Simulation summary

Task: estimate the LDA result for 4H-Ge [P63/mmc] (+2% uniaxial strain along [0001]).
Answer: V/N 22.9 A^3/atom
Experiment gives unstrained Ge (Fd-3m) a volume of 22.64 Å³/atom (298 K, diffraction).

Q: What does HSE06 give for Ir₂PtCoGe₂Si₆ [No. 6] (-3% (001) biaxial strain)?
A: The V/N is 14.9 A^3/atom.

Q: What does BEEF-vdW give for SnSr₂O₄ [No. 138] (+1% [001] uniaxial strain)?
A: The V/N is 15.7 A^3/atom.

Task: estimate the PBEsol result for VTiZr₄N₆ [No. 38].
Answer: V/N 10.8 A^3/atom

Q: What does LDA give for HgAu₂SiS₃Se [No. 8]?
A: The V/N is 21.3 A^3/atom.

Task: estimate the PET-OMAD-S (machine-learned potential) result for Ba2CuO3 [Immm] (+1.2% uniaxial strain along [010]).
Answer: V/N 16.8 A^3/atom

Q: What does PET-OMAD-S (machine-learned potential) give for AuV₂Ta₆ [No. 71]?
A: The V/N is 16.6 A^3/atom.

Q: What does r²SCAN+rVV10 give for TaV₅ [No. 189]?
A: The V/N is 14.4 A^3/atom.

Task: estimate the HSE06 result for Cu2GeTe3 [Imm2] (at 2 GPa).
Answer: V/N 26.1 A^3/atom

Task: estimate the PET-MAD-S 1.6 (machine-learned potential) result for Ga2AlB2Sb5 [R3m].
Answer: V/N 24.4 A^3/atom

Task: estimate the PBEsol result for AgCo₃Ru [No. 160] (under 2 GPa pressure).
Answer: V/N 12.3 A^3/atom

Task: estimate the r2SCAN result for Sn₂Ba₇Li₂P₁₂O₄₀ [No. 2].
Answer: V/N 14.6 A^3/atom

Task: estimate the PET-MAD-S 1.6+D3(BJ) (machine-learned potential) result for Pd₂LiCs₃H₄ [No. 38].
Answer: V/N 23.1 A^3/atom

Task: estimate the r²SCAN+D3(BJ) result for WMo2Se6 [P-6m2] (-3% biaxial strain in the (0001) plane).
Answer: V/N 20.1 A^3/atom

Q: What does PBEsol give for In₄Ni₂Co [No. 166]?
A: The V/N is 18.0 A^3/atom.

Task: estimate the r2SCAN result for L10 AuCu [P4/mmm].
Answer: V/N 14.5 A^3/atom
Measurements on it find a volume of 14.39 Å³/atom (diffraction).

Q: What does PBEsol give for NbW [P4/nmm]?
A: The V/N is 16.5 A^3/atom.

Task: estimate the PBEsol result for Sc₄AsSe₄ [No. 12].
Answer: V/N 21.5 A^3/atom

Q: What does r2SCAN give for Ga₆Zn₆Mn [No. 12]?
A: The V/N is 15.8 A^3/atom.

Task: estimate the PBEsol result for BaAl2Ti2O8 [P-3].
Answer: V/N 16.2 A^3/atom

Q: What does PBEsol give for AgSrBaAs [No. 216]?
A: The V/N is 28.9 A^3/atom.

Task: estimate the PBEsol result for ZrTiFe2Ir2Ga2 [I222].
Answer: V/N 13.8 A^3/atom

Q: What does BEEF-vdW give for Nb₅TaC₃Te₆ [No. 8]?
A: The V/N is 20.9 A^3/atom.

Q: What does PBEsol give for CePd2Al3In5 [Cm]?
A: The V/N is 20.6 A^3/atom.